Computed values

crystal; symmetry; theory; cell volume per atom [Å^3/atom]; experimental value
BiNaO₂; C2/c; r²SCAN; 15.5; volume 15.60 Å³/atom (diffraction)